First-principles data

LDA run on Cd3Al2S5Se [R3] finished: calculated minimum direct band gap = 1.929 eV
PBEsol run on NbYSe4 [I41/a], under 2 GPa pressure finished: calculated minimum direct band gap = 0.286 eV
evGW0@PBEsol run on C18H10Cl2O2S2 [P-1], under 0.5 GPa pressure finished: calculated minimum direct band gap = 3.011 eV; vs measured: C18H10Cl2O2S2 (P-1) at ambient pressure: optical gap 2.08 eV (295 K, optical spectroscopy)
HSE06+D3(BJ) run on molybdenum hexafluoride [P-31m], keeping the ReF6 lattice finished: calculated minimum direct band gap = 5.824 eV
HSE06+D3(BJ) run on C8H8Fe2N8O4S2 [P-1] (remark: doubtful: a label or description may not fit the structure that was computed) finished: calculated minimum direct band gap = 2.700 eV
GW (G0W0 from r2SCAN) run on Ga7P4As3 [R3m] finished: calculated minimum direct band gap = 1.911 eV
B3LYP run on CaGa2Se2Te2 [Cccm], +1.2% biaxial strain in the (001) plane finished: calculated minimum direct band gap = 2.230 eV
r2SCAN run on KNaMgCdBi2 [Pmm2] finished: calculated minimum direct band gap = 0.174 eV
HISS run on Si2H2Cl4 [P21/c] finished: calculated minimum direct band gap = 6.431 eV
GW (G0W0 from r2SCAN) run on Zn5Be2S7 [R3m], +1% equibiaxial strain in (0001) finished: calculated minimum direct band gap = 3.963 eV
B1WC run on Nb2Pt3S8 [P-3m1] finished: calculated minimum direct band gap = 2.815 eV
LMBJ run on K4Au2PBi [Amm2], +2% uniaxial strain along [100] finished: calculated minimum direct band gap = 1.719 eV
r2SCAN run on wurtzite-stannite copper cadmium germanium sulfide finished: calculated minimum direct band gap = 0.820 eV; vs measured: band gap 2.04 eV (powder, external quantum efficiency edge)
DSH run on Rb3RhH6 [Fm-3m] finished: calculated minimum direct band gap = 6.129 eV
HSE06 run on orthorhombic GeS [Pnma] finished: calculated minimum direct band gap = 1.726 eV; vs measured: smallest direct gap 1.7 eV (single crystal, 20 K, photoreflectance)
evGW0@r2SCAN run on hafnium germanate [C2/m], keeping the TiGeO4 lattice finished: calculated minimum direct band gap = 6.735 eV, optical transition energy (median) = 13.23 eV